Benchmark for RePOCl8 (Pnma)

Volume: calculated: r2SCAN+rVV10 24.65 Å³/atom | expt.: 25.68 Å³/atom (diffraction)